DFT results

According to PBE, beta-Ge3N4 in P63/m (-1.5% biaxial strain in the (0001) plane, other dimensions held) has a calculated band gap of 2.10 eV. According to HSE06@PBE, trigonal Cd$_{3}$Hg$_{3}$Be$_{5}$ZnS$_{12}$ in P31m (-3% (0001) biaxial strain) has a calculated band gap of 1.51 eV. According to PW91, trigonal AlBNP in P3m1 has a calculated band gap of 1.33 eV. At the LAK level, orthorhombic Hf$_{2}$CoNi$_{3}$Si$_{4}$ in C222 shows a calculated band gap of 0.00 eV. Measurements on CsF (Fm-3m) find a band gap of 9.8 eV (NaCl structure). According to rev-vdW-DF2, rock salt CsF in Fm$\bar{3}$m has a calculated band gap of 5.23 eV. In the lab, Ag2Se (P212121) shows a band gap of 0.15 eV. At the LDA level, orthorhombic Ag$_{2}$Se in Cmcm (initial space group Cmcm) shows a calculated band gap of 0.21 eV. In the lab, C (diamond, Fd-3m) at ambient pressure shows a band gap of 5.3 eV (300 K). According to GW (G0W0@PBEsol), lonsdaleite (C) in P6$_{3}$/mmc (at a pressure of 8 GPa) has a calculated band gap of 4.40 eV. According to PBE, rhombohedral Na$_{2}$Li$_{2}$OSe in R3m (at a pressure of 6 GPa) has a calculated band gap of 1.99 eV. According to LDA, hexagonal W$_{3}$SnS$_{8}$ in P$\bar{6}$m2 has a calculated band gap of 0.00 eV. According to PBE, NaY2Zn8In in Pmm2 (-0.8% uniaxial strain along [001]) has a calculated band gap of 0.00 eV. When unstrained MgO (magnesia, Fm-3m) is measured, the band gap is 7.8 eV. At the HSE06@PBE level, rock salt MgO (+1.6% (111) biaxial strain) shows a calculated band gap of 5.87 eV. At the LAK level, orthorhombic WMo$_{2}$Al in Ama2 (+2.4% strain applied along the [001] axis) shows a calculated band gap of 0.00 eV. At the WC level, orthorhombic GeSb$_{2}$SeTe$_{3}$ in Imm2 shows a calculated band gap of 0.00 eV. When NbN (δ, cubic, Fm-3m) is measured, the band gap is 0 eV (a metal, no gap). According to HSEsol, NbN in I41md has a calculated band gap of 0.96 eV. According to PBE0@PBE, Ge6SSe2Te3 in C2/m (remark: doubtful: the step to a band edge, which was taken from another method's bands, may not hold here) has a calculated band gap of 1.14 eV. According to PBEsol, an isolated sheet of NbS$_{2}$ (under an in-plane biaxial strain of +3%) has a calculated band gap of 0.00 eV. At the PBEsol level, cubic MnRhNiSn in F$\bar{4}$3m (at a pressure of 15 GPa) shows a calculated band gap of 0.00 eV. As measured, unstrained RuGe (B20 cubic, P213) has a band gap of 0.15 eV (ceramic, electrical resistivity). At the PBE level, cubic RuGe in Pm$\bar{3}$m (in the RuSi lattice) shows a calculated band gap of 0.00 eV. At the HSE06@PBE level, MgCd2S3 in P63mc shows a calculated band gap of 2.57 eV. At the PBEsol level, cubic HfRuCoNi in F$\bar{4}$3m shows a calculated band gap of 0.00 eV. At the WC level, trigonal GaAlN$_{2}$ in P3m1 (under uniaxial strain of +1.5% in the [1$\bar{1}$00] direction, other dimensions fixed) shows a calculated band gap of 2.66 eV. Experiment gives unstrained SiO2 (amorphous, fused silica) a band gap of 8.9 eV. At the PBEsol level, β-tridymite SiO2 in P63/mmc (-1% uniaxial strain along [1-100]) shows a calculated band gap of 5.47 eV. In experiments on Si0.5Ge0.5 (alloy, amorphous), the optical gap is 1.45 eV (film, hydrogenated a-Si,Ge:H, about 50 at.% Ge, glow discharge, Tauc plot). At the PBE level, hexagonal SiGe in P$\bar{6}$m2 (at a pressure of 1 GPa) (remark: doubtful: the gap is so narrow that the bands may be crossed or inverted) shows a calculated band gap of 0.14 eV. At the HSE06 level, monoclinic AlCl3 in C2/m (-0.75% (001) biaxial strain) shows a calculated band gap of 6.58 eV. When unstrained TiO2 (phase not stated) is measured, the band gap is 3.05 eV (above 800 K). According to PBEsol, TiO2 in P21/c (on the lattice of HfO2) (remark: doubtful: a control may not isolate what it is meant to, or may not be quite as described) has a calculated band gap of 2.56 eV. Experiment gives La2O3 (P-3m1) a band gap of 6.0 eV (approximate). According to GW (G0W0@PBE), A-La$_{2}$O$_{3}$ has a calculated band gap of 5.45 eV. According to r²SCAN0, Pb3HgSe4 in R-3m has a calculated band gap of 1.55 eV. At the optB88-vdW level, klockmannite CuSe (+2.4% strain applied along the [0001] axis) shows a calculated band gap of 0.00 eV. At the r2SCAN level, BaGa2ZrO6 in R32 shows a calculated band gap of 3.16 eV. According to PBE, orthorhombic CuNiCl$_{4}$ in Cmmm has a calculated band gap of 0.00 eV. According to PBEsol, tetragonal HfZrN$_{2}$ in P4/nmm (-3.6% (110) biaxial strain) has a calculated band gap of 0.00 eV. At the AM05 level, tetragonal HfZrO$_{4}$ in P$\bar{4}$m2 (+2.4% (100) biaxial strain) shows a calculated band gap of 4.11 eV.